[SevenNet-l3i5 (machine-learned potential)] CrFeTe2 in P-3m1: heat of formation = -0.02 eV/atom
[MACE-MPA-0 (machine-learned potential)] Bi2Sb4Se6Te3, 2D slab: heat of formation = -0.26 eV/atom
[PW91] SiWZr in P3m1 (remark: doubtful: it includes the strain energy of another functional's geometry): heat of formation = 0.03 eV/atom
[PET-OMat-S+D3(BJ) (machine-learned potential)] S2Se2SnZr in P-3m1: heat of formation = -0.94 eV/atom
[PET-OMAD-S (machine-learned potential)] Cd4SSe2Te in C2/m: heat of formation = -0.42 eV/atom
[DFT (LDA)] AlBa2O6Ta in Fm-3m (remark: doubtful: it includes the strain energy of another functional's geometry): heat of formation = -3.54 eV/atom
[BLYP] C3GeO8 in C2 (remark: doubtful: it includes the strain energy of another functional's geometry): heat of formation = -0.95 eV/atom
[DFT-PBE] CaSi in P63/mmc: heat of formation = -0.05 eV/atom [lab value: CaSi (Cmcm): formation enthalpy -99.21 kJ/mol (powder, 298 K, Knudsen effusion mass spectrometry and microbalance)]